With DFT-r2SCAN, we obtain for the (0001) surface of MnPd5 in P-62m an adsorption energy of H by r2SCAN of -0.63 eV, an adsorption energy of O by r2SCAN of 0.64 eV and an adsorption energy of H less that of O by r2SCAN of -1.27 eV.
Calculations on AgCuCdSiS4 in I-4, no. 82 with DFT-r2SCAN yield a shear modulus of 23 GPa and a Young's modulus of 63 GPa.
With DFT-r2SCAN, we obtain for LaPdCd(11-20) in P-62m, no. 189 a surface energy of 1.01 J/m2.
Calculations on Ba2CdAs2 in Cmc2_1, no. 36 with DFT-HSE06 yield a calculated band gap of 1.10 eV.
With DFT-r2SCAN, we obtain for 2H-silver(0001) an adsorption energy of H2O by r2SCAN of -0.23 eV, an adsorption energy of NH3 by r2SCAN of -0.38 eV and an adsorption energy of H2O less that of NH3 by r2SCAN of 0.15 eV.
With r2SCAN+rVV10, we obtain for Bi24AuSb7S48 in P1, no. 1 a bulk modulus of 30 GPa.
Calculations on Ca-site Na (Na_Ca) in SrCa4O5 in C2/m, no. 12 with the study of a defect in DD-RSH-CAM (with r2SCAN's lattice and size correction) yield a defect's donor level by DD-RSH-CAM, below the conduction-band bottom of 6.10 eV, a defect's acceptor level by DD-RSH-CAM, above the valence-band top of 1.73 eV and a defect's deepest level by DD-RSH-CAM, from the nearer band edge of 1.73 eV.
With HSEsol, we obtain for chalcopyrite zinc tin arsenide in I-42d, no. 122 a net magnetic moment of 0.00 μB/atom.
Calculations on Fe13Co3 in P4/mmm with DFT-r2SCAN yield a largest atomic moment of 2.84 μB, a magnetisation of 2.52 T, a size of the spin polarisation at Fermi level of 47 % and a lead of parallel spins over the best other order of 195 meV per magnetic atom.
Calculations on BiTeS in P2_1/c, no. 14 with r2SCAN+rVV10 yield a volume of 30.0 Å³/atom.
With r2SCAN+rVV10, we obtain for Sr3BiBr3 in Pm-3m, no. 221 a shear modulus of 18 GPa and a Young's modulus of 45 GPa.
Calculations on La9Co2Sn3 in P-3m1 with DFT-r2SCAN (remark: another defect is cheaper) yield an energy of the cheapest swap of two unlike atoms of 1.79 eV.
Calculations on holmium(III) telluride(1 0 2) in Fddd, no. 70 with r2SCAN+rVV10 yield a surface energy of 0.63 J/m2.
Calculations on Sc2CF2 in P-3m1, no. 164 with r2SCAN+rVV10 yield a formation energy of -2.73 eV/atom.
Calculations on alpha-tetraarsenic tetrasulfide(1 1 -1) with r2SCAN+rVV10 yield a surface energy of 0.16 J/m2.
With DFT-HSE06, we obtain for LaBi3S6 in P21/m a calculated band gap of 1.92 eV.
Calculations on ZrNb5C6 in C2/m with DFT-r2SCAN yield a bulk modulus of 298 GPa.
With DFT-r2SCAN, we obtain for Mn6FeSnN2 in P4/mmm, no. 123 a calculated band gap of 0.00 eV.
With DFT-r2SCAN, we obtain for TaSbO4 in P-1, no. 2 a volume of 13.8 Å³/atom. When TaSbO4 (Pnna) is measured, the volume is 13.37 Å³/atom (diffraction).
With DFT-r2SCAN, we obtain for NaInTe2(2 1 1) in I-42d, no. 122 a surface energy of 0.32 J/m2.
Calculations on the (0001) surface of V2PdC in P63/mmc with BEEF-vdW, on RPBE's structures yield an adsorption energy of CO by BEEF-vdW of -2.36 eV.
With DFT-r2SCAN, we obtain for copper metasilicate in Pmma, no. 51 a shear modulus of 28 GPa and a Young's modulus of 69 GPa.
With r2SCAN+rVV10, we obtain for the (102) surface of BiCd2AlO6 in P21/c an ionization energy of 7.49 eV.
Calculations on Y2ScS3(10-12) in P-3m1, no. 164 with DFT-r2SCAN yield a work function of 2.46 eV.